C4H4AgF4N2NbO (Cmce): calculated and measured properties

Volume: calculated: r²SCAN+rVV10 11.82 Å³/atom | lab: 12.34 Å³/atom (296 K, diffraction)